DFT results

At the DFT-PBEsol level, AlRhU (P-62m) (+1.5% strain applied along the [0001] axis) shows a volume of 18 Å³ per atom. As measured, unstrained AlRhU (P-62m) has a volume of 18.79 Å³/atom (diffraction).